First-principles data

* SrAg2Te2 (P-3m1, #164), on the lattice of CaAg2Te2: r²SCANh theoretical band gap 2.0 eV
* InBNP (P3m1, #156), at 10 GPa: PBEsol0 theoretical band gap 1.6 eV
* Au2AgSb2Sn (P-4m2, #115): PET-OMat-S (machine-learned potential) formation energy 0.0 eV atom⁻¹
* WTiSiGe3 (C2, #5): HSE06 hybrid DFT V/N 15 Å^3/atom
* NbPtSi (Pnma, #62): DFT-LDA V/N 15 Å^3/atom [expt.: volume = 15.00 Å³/atom (diffraction)]
* LaPtP (P63/mmc): r2SCAN meta-GGA V/N 21 Å^3/atom
* Ti4ZrN4 (I4/m, #87), -3% biaxial strain in the (001) plane: GFN1-xTB (tight binding) lowest ω_opt(Γ) (< 0 if imaginary) 210.6 cm-1
* γ-InSe (R3m): r²SCAN+D3(BJ) V/N 30 Å^3/atom
* ThSi2-type YSi2, -3% uniaxial strain along [100]: PET-OMat-S (machine-learned potential) E_strained − E_unstrained 2.742 meV atom⁻¹, σ_uniaxial (tensile > 0) -1.818 GPa
* SrPt3Si2 (P6/mmm, #191): DFT (PBEsol) lowest ω_opt(Γ) (< 0 if imaginary) -30.98 cm-1
* Co2NiSi3P6 (C2, #5), at 8 GPa: HSE06 hybrid DFT V/N 15 Å^3/atom
* Sc3In3SnGe2Al3 (P-1): DFT (PBEsol) formation energy -0.4 eV atom⁻¹
* Mg2ZnO3 (Immm, #71): DFT-LDA (remark: doubtful: it includes the strain energy of another functional's geometry) formation energy -2.8 eV atom⁻¹
* AlB2N3 (Imm2), +1% biaxial strain in the (010) plane: LAK E_strained − E_unstrained 2.675 meV atom⁻¹, avg. in-plane stress (+ = tension) 6.705 GPa
* ordered Ge0.625Si0.375 (R3m, #160): MACE-MPA-0 (machine-learned potential) (remark: without LO-TO splitting) highest Γ-point phonon frequency 339 cm-1
* YTaN2O (Pmc2_1, #26): r²SCAN+D3(BJ)-ATM average high-frequency dielectric constant 7.797, directionally averaged long-wavelength refractive index 2.792